formula & space group & system & theory & remark & result & expt. \\
\hline
Ba2SrTi3O9 & Pm, no. 6 & +1.6% biaxial strain in the (001) plane & PBE & - & ΔE vs. the undeformed cell 2.631 meV per atom; average in-plane stress (tensile positive) 2.042 GPa & - \\
PbSiCl6 & C2 & - & LAK & - & conduction-band effective mass 1.45 m_e & - \\
Ga4TeSeS2 & P3m1, no. 156 & - & GW (G₀W₀@PBE) & - & calculated band gap 1.25 eV & - \\
NaBaZrBiO6 & F-43m, no. 216 & +1% biaxial strain in the (001) plane & PBEsol & - & ΔE vs. the undeformed cell 2.640 meV per atom; average in-plane stress (tensile positive) 3.196 GPa & - \\
Ge2SbScSe5 & - & sheet, +2% biaxial strain in its plane & PBEsol & doubtful & conduction-band effective mass 0.30 m_e & - \\
TiPtSi4 & Amm2, no. 38 & on the lattice of TiNiSi4 & PBEsol & - & density of states within about 0.2 eV of the Fermi energy 0.563 states/eV per atom & - \\
RuFe3C4 & R3, no. 146 & - & PET-OMat-S (machine-learned potential) & - & V/N 8.9 Å3/atom & - \\
ScAlO3 & R3c & - & PBEsol & - & hole effective mass mh* harmonically averaged over directions 1.063 m_e & - \\
SrTiO3 & R3m & - & GLLB-SC & - & calculated direct gap Eg,dir 4.583 eV & SrTiO3 (cubic perovskite, Pm-3m): smallest direct gap 3.75 eV \\
MgGe3Zn2O6 & P3m1, no. 156 & - & PBE & - & density ρ 4.137 g cm⁻³; avg. NN distance rNN 2.000 Å; unit-cell parameter a 3.295 Å; c-axis lattice parameter 20.02 Å; average Ge-site bond length (4 nearest neighbors) 2.382 Å & - \\
15R-zinc monosulfide & R3m, no. 160 & started as R3m (form 2) & r²SCAN & - & V/N 19.6 Å3/atom & volume 19.85 Å³/atom (15-layer polytype, diffraction) \\
SrBiCuSe3 & Cmcm, no. 63 & on the lattice of SrBiCuS3 & PBE & doubtful & conduction-band effective mass 0.27 m_e & - \\
elemental bismuth-I & - & -0.5% biaxial strain in the (0001) plane & LDA & - & density of states within about 0.2 eV of the Fermi energy 0.084 states/eV per atom; ΔE vs. the undeformed cell 0.454 meV per atom; average in-plane stress (tensile positive) -0.404 GPa & - \\
Mn2NiGaN & P4/mmm, no. 123 & - & PBEsol & - & unit-cell parameter a 3.713 Å; c-axis lattice parameter 3.821 Å; density ρ 7.951 g cm⁻³; avg. NN distance rNN 2.021 Å & - \\
Ni2Cu2N & P4/mmm, no. 123 & - & LDA & doubtful & density of states within about 0.2 eV of the Fermi energy 0.730 states/eV per atom; spin polarization near the Fermi level -11.34 % & - \\
ordered Sn0.125Si0.875C & Pm, no. 6 & - & HSE06@PBE & - & calculated direct gap Eg,dir 2.514 eV & - \\
LiNaO & P4/nmm, no. 129 & -1.6% biaxial strain in the (001) plane & PBEsol & - & calculated direct gap Eg,dir 3.459 eV & - \\
MoSTe & - & two-dimensional crystal, +1.5% biaxial strain in its plane & PBEsol & - & ΔE vs. the undeformed cell 5.524 meV per atom; average in-plane stress σ2D (+ tensile, − compressive) 1.958 N/m & - \\
TaSi3C4 & P3m1 & +1.5% uniaxial strain along [11-20] & GFN1-xTB (tight binding) & - & density of states within about 0.4 eV of the Fermi energy 0.265 states/eV per atom & - \\
L10 iron platinum & - & - & r²SCAN & - & magnetization M 1.76 μ_B/atom & net moment 1.7 μB/atom \\
Ba3CdV2O9 & P-3m1 & on the lattice of Ba3CdTa2O9 & PBE & - & conduction-band effective mass 1.57 m_e & - \\
rock-salt ZnO & Fm-3m & +2% biaxial strain in the (111) plane, other dimensions held & GW (G₀W₀@LDA) & - & calculated direct gap Eg,dir 2.815 eV & unstrained ZnO (wurtzite, P63mc): band gap 3.2 eV \\
stannite copper zinc tin selenide & - & +2.4% biaxial strain in the (001) plane & PBE & - & V/N 24.4 Å3/atom & unstrained Cu2ZnSnSe4 (I-42m): volume 22.93 Å³/atom (diffraction) \\
RhNiAl2 & P4/mmm, no. 123 & +2.4% uniaxial strain along [001] & PW91 & - & V/N 13.0 Å3/atom & - \\